With r²SCAN, quasi-harmonic to first order, we obtain for YRhB4 (space group Cmmm) a coefficient of linear thermal expansion parallel to c at 300 K from DFT with the r2SCAN functional of 9.5 10⁻⁶/K.
Calculations on senarmontite (antimony trioxide) with r²SCAN+rVV10 yield a net magnetic moment μ of 0.00 μ_B/atom.
With HSE06, we obtain for wurtz-stannite Li2CdSiS4 a calculated E_gap of 3.93 eV. Experimentally, it has a band gap of 3.76 eV.
Calculations on Cs2TiOF4 (space group No. 99) with r2SCAN yield a mean atomic volume of 21.8 A^3/atom.